- Zr4Mn (I4/m): DFT (r2SCAN) unit cell dimension a 7.907 angstrom, lattice parameter c 3.275 angstrom, mass density 6.809 g/cm³, mean distance to the closest neighbouring atom 2.752 angstrom, min. internuclear distance 2.752 angstrom
- Rh3BSn (No. 140), substitutional gallium on the tin site (Ga_Sn), 1 in every 6 substituted: DFT (r2SCAN) unit cell dimension a 5.706 angstrom, lattice parameter c 8.455 angstrom, average distance from the dopant site to its 8 nearest neighbors 2.690 angstrom, volume change per atom -1.131 %
- WPd7 (No. 139), substitutional copper on the palladium site (Cu_Pd) (next to 8 Pd and 4 W), dopant: Cu, 7.14%: DFT (r2SCAN) unit cell dimension a 3.922 angstrom, lattice parameter c 15.34 angstrom, average distance from the dopant site to its 12 nearest neighbors 2.688 angstrom, volume change per atom -1.026 %
- Sr3CaAl8 (Cm), La substituting for Sr (next to 12 Al, 1 Ca and 3 Sr), 1 in 9: DFT (PBEsol) unit cell dimension a 9.941 angstrom, lattice constant b 5.738 angstrom, lattice parameter c 9.953 angstrom, average distance from the dopant site to its 16 nearest neighbors 3.396 angstrom, volume change per atom -0.503 %
- GaAl3Sb4 (No. 156): DFT (r2SCAN) unit cell dimension a 4.352 angstrom, lattice parameter c 14.34 angstrom
- Rb4HCl3 (No. 65), substitutional iodine on the chlorine site (I_Cl) (site 1 of 2), 1 in every 12 substituted: DFT (r2SCAN) unit cell dimension a 9.279 angstrom, lattice constant b 13.10 angstrom, lattice parameter c 4.626 angstrom, average distance from the dopant site to its 6 nearest neighbors 3.555 angstrom, volume change per atom 1.915 %
- Mg4Ag3 (No. 148): DFT (r2SCAN) unit cell dimension a 12.44 angstrom, lattice parameter c 5.794 angstrom
- Sr2ZrAlO6 (No. 225), substitutional vanadium on the zirconium site, 1 in every 4 substituted: DFT (r2SCAN) unit cell dimension a 7.857 angstrom, average distance from the dopant site to its 6 nearest neighbors 1.892 angstrom, volume change per atom -2.783 %
- Cs3SO4F (No. 215), substitutional selenium on the fluorine site (Se_F), 1 in every 4 substituted: DFT (r2SCAN) unit cell dimension a 6.052 angstrom, average distance from the dopant site to its 6 nearest neighbors 3.275 angstrom, volume change per atom 5.949 %
- NbIr2Cu, thin film exposing the (100) face, ~8 Å thick ({110} of the parent tetragonal lattice): DFT (PBEsol) unit cell dimension a 3.939 angstrom, lattice constant b 7.338 angstrom, mean distance to the closest neighbouring atom 2.625 angstrom, thickness between the outermost atoms 5.957 angstrom
- Cu3BiO4 (No. 223): DFT (r2SCAN) unit cell dimension a 5.693 angstrom
- InGa5As3Sb3 (No. 1), substitutional mercury on the gallium site (Hg_Ga) (site 4 of 5), 1 in every 20 substituted: DFT (r2SCAN) unit cell dimension a 4.221 angstrom, lattice constant b 7.361 angstrom, lattice parameter c 11.16 angstrom, average distance from the dopant site to its 4 nearest neighbors 2.711 angstrom, volume change per atom 0.607 %
- Sn3Si4Ge7 (No. 146), substitutional arsenic on the germanium site (As_Ge) (site 2 of 3), 1 in every 14 substituted: DFT (r2SCAN) unit cell dimension a 10.85 angstrom, lattice parameter c 10.06 angstrom, average distance from the dopant site to its 4 nearest neighbors 2.509 angstrom, volume change per atom 1.181 %
- Ta2Nb3CN4 (No. 187), substitutional zirconium on the niobium site (Zr_Nb) (site 2 of 2), 1 in every 12 substituted: DFT (r2SCAN) unit cell dimension a 2.976 angstrom, lattice parameter c 14.37 angstrom, average distance from the dopant site to its 6 nearest neighbors 2.276 angstrom, volume change per atom 0.628 %
- InGa5Sb6 (No. 146): DFT (r2SCAN) unit cell dimension a 7.567 angstrom, lattice parameter c 21.62 angstrom
- BaSrGeO4 (No. 11): DFT (r2SCAN) unit cell dimension a 5.834 angstrom, lattice constant b 5.938 angstrom, lattice parameter c 7.263 angstrom, conventional unit cell angle β 109.0 deg
- monoclinic As2Se3: r²SCAN+D3(BJ) unit cell dimension a 4.336 angstrom, lattice constant b 9.999 angstrom, lattice parameter c 12.79 angstrom; vs measured: a = 4.3, b = 9.94, c = 12.906 Å (X-ray diffraction, on the paper's own axes)
- Pt6Cu5As (No. 71): DFT (r2SCAN) unit cell dimension a 3.986 angstrom, lattice constant b 7.004 angstrom, lattice parameter c 11.82 angstrom, mass density 15.72 g/cm³, mean distance to the closest neighbouring atom 2.580 angstrom, min. internuclear distance 2.540 angstrom
- AgCuAlGaSe2Te2 (No. 5): hybrid DFT (HSE06) unit cell dimension a 8.497 angstrom, lattice constant b 11.58 angstrom, lattice parameter c 5.975 angstrom, mass density 5.380 g/cm³, mean distance to the closest neighbouring atom 2.511 angstrom, average distance between Al and its 4 nearest neighbours 2.513 angstrom
- SrRhZnIn (No. 160), substitutional iridium on the rhodium site (Ir_Rh), 1 in every 8 substituted: DFT (r2SCAN) unit cell dimension a 4.403 angstrom, lattice parameter c 17.38 angstrom, average distance from the dopant site to its 6 nearest neighbors 2.661 angstrom, volume change per atom -0.025 %
- Ru3PtGa4 (No. 166), substitutional silicon on the gallium site (Si_Ga) (14-fold site), 1 in every 16 substituted: DFT (r2SCAN) unit cell dimension a 4.248 angstrom, lattice parameter c 20.90 angstrom, average distance from the dopant site to its 14 nearest neighbors 2.750 angstrom, volume change per atom -0.503 %
- MgZn2WN4 (I-42m), Ga substituting for Mg, 1 in 5: DFT (r2SCAN) unit cell dimension a 4.676 angstrom, lattice parameter c 9.031 angstrom, average distance from the dopant site to its 4 nearest neighbors 1.970 angstrom, volume change per atom -0.259 %
- stannite-type Cu2HgSnTe4, substitutional manganese on the copper site (Mn_Cu), 1 in every 8 substituted: DFT (r2SCAN) unit cell dimension a 6.334 angstrom, lattice parameter c 12.33 angstrom, average distance from the dopant site to its 4 nearest neighbors 2.727 angstrom, volume change per atom 1.633 %
- Hf4GaAlN2 (No. 187): DFT (r2SCAN) unit cell dimension a 3.186 angstrom, lattice parameter c 14.03 angstrom